DFT results

Si [C2/m, no. 12] | PET-OMat-S (machine-learned potential) | cell volume per atom 21.2 Å³/atom; vs measured: Si (Fd-3m): volume 20.02 Å³/atom (diffraction)
LaCoPb6 [P4/mmm, no. 123] | PET-OMat-S (machine-learned potential) | C11 65.57 GPa | C12 46.71 GPa | C13 25.77 GPa | C33 79.75 GPa | C44 -1.92 GPa
SrPbZn2O2S2 [P3m1, no. 156], under uniaxial strain of -1.2% in the [11-20] direction | HSE06 | calculated energy band gap 3.34 eV
La2Zn5Al3 [P-4m2, no. 115] | PBEsol | K_0 78 GPa
CsNaO2 [C2/c, no. 15] | r2SCAN | cell volume per atom 20.5 Å³/atom
Ni2CuAl [P4/mmm, no. 123] | PET-OMat-S (machine-learned potential) | cell volume per atom 11.5 Å³/atom
Mg2LuBiO6 [R3, no. 146] | mBJ | effective mass of electrons 0.74 m₀
Hg7Se6Te [R3m, no. 160], under 1.5 GPa | BEEF-vdW | cell volume per atom 31.6 Å³/atom
Mn2Co4AlGe [P4/mmm, no. 123], under uniaxial strain of +3% in the [001] direction | PBEsol | cell volume per atom 11.4 Å³/atom
FeSi-type RuSi [P213, no. 198], -0.75% isotropic strain within the (111) plane | r2SCAN | cell volume per atom 12.9 Å³/atom
Sr4Pd8Bi3Sb [Fmm2, no. 42] | PBEsol | cell volume per atom 23.5 Å³/atom
Ga7N2P2As3 [Cm, no. 8] | PBEsol (remark: doubtful: the gap is so narrow that the bands may be inverted) | effective mass of electrons 0.05 m₀
NpPd2Si2 [I4/mmm, no. 139], +3.6% isotropic strain within the (110) plane | PBEsol (remark: not the ground state) | magnetic moment per atom 0.76 μB per atom
Li6PO5I [F-43m, no. 216], +3% (001) biaxial strain, out-of-plane dimension fixed | MACE-MPA-0 (machine-learned potential) | strain energy 8.691 meV atom⁻¹ | average in-plane stress (σ_xx + σ_yy)/2 (tensile > 0) 3.582 GPa
B2 PdIn, +1.2% isotropic strain within the (110) plane | HSE06 | calculated energy band gap 0.00 eV; vs measured: unstrained PdIn (B2, Pm-3m): band gap 0 eV (a metal, no gap)
SbPTe3 [C2/m, no. 12] | HSE06+D3(BJ) (remark: doubtful) | calculated energy band gap 0.22 eV
Lu2FeGaC [P4/mmm] | vdW-DF2 | enthalpy of formation -0.42 eV atom⁻¹
MgGeSe3 [Pnma, no. 62] | SG4 | power reflection coefficient at 589 nm 37.76 % | optical constant n at 589 nm 2.736 | k at 589 nm 1.905 | optical constant n at 193 nm 1.584 | k at 193 nm 2.274
RbK2FeF6 [P21/c, no. 14] | PBE+U | magnetic moment per atom 0.50 μB per atom
MgFeSn [P4/nmm, no. 129], 90° spiral magnetic order | BLYP | N(E) within ~0.4 eV of E_F 0.841 states/eV per atom | largest single-site spin moment (m_max) 2.453 μB | energy relative to the FM-initialized state 89.45 meV per Fe atom
Co3Al2 [P4/mmm, no. 123] | MACE-MPA-0 (machine-learned potential) | arithmetic mean of the Voigt and Reuss shear moduli 102.5 GPa | E_Hill 260.5 GPa | C11 276.9 GPa | C12 147.1 GPa | C13 147.9 GPa | C33 266.6 GPa
SnNi5 [P-62m, no. 189] | PBEsol (remark: doubtful) | magnetic moment per atom 0.06 μB per atom
Fe2Mn3Pt2Ni [Pmm2, no. 25] | r2SCAN | enthalpy of formation -0.22 eV atom⁻¹
Ir3Rh5 [P4/mmm, no. 123] | SevenNet-l3i5 (machine-learned potential) | cell volume per atom 14.4 Å³/atom
Heusler LuNi2Sn, lattice fixed to that of UNi2Sn | PBEsol | C44 35.65 GPa | largest single-site spin moment (m_max) 0.000 μB | Poisson's ratio (Hill) 0.360 | polycrystalline longitudinal sound velocity 3.925 km/s | transverse wave speed c_T in a polycrystalline solid 1.836 km/s | Θ_D (elastic) 243.1 K
AgYF4 [P4/mmm, no. 123] | RS-DDH | onset of the high-absorption region (α ≥ 10/μm) 9.544 eV | power reflection coefficient at 589 nm 3.799 % | optical constant n at 589 nm 1.484 | k at 589 nm 0.000 | optical constant n at 193 nm 1.568 | k at 193 nm 0.000
Ta5WRu4 [P4/mmm, no. 123] | PBEsol | softest optical mode frequency at q = 0 (negative if unstable) 48.29 cm^-1
enargite-type Cu3PSe4 | r2SCAN | arithmetic mean of the Voigt and Reuss shear moduli 31.41 GPa | E_Hill 82.23 GPa | Poisson's ratio (Hill) 0.309 | polycrystalline longitudinal sound velocity 4.558 km/s | transverse wave speed c_T in a polycrystalline solid 2.396 km/s
ZnCd4S4Se [P1, no. 1] | HSE06 | a-axis lattice constant 5.852 Å | cell length b 7.139 Å | c 7.156 Å | theoretical density 4.808 g cm⁻³ | average nearest-neighbor distance ⟨d_NN⟩ 2.464 Å
SnB2VO6 [R-3, no. 148], under uniaxial strain of -2.4% in the [0001] direction | HSE06 | magnetic moment per atom 0.10 μB per atom
VGe2 [Fddd, no. 70] | MACE-MPA-0 (machine-learned potential) | cell volume per atom 15.8 Å³/atom
tetragonal SrSnO3 [I4/mcm] | r2SCAN | median optical excitation energy 9.523 eV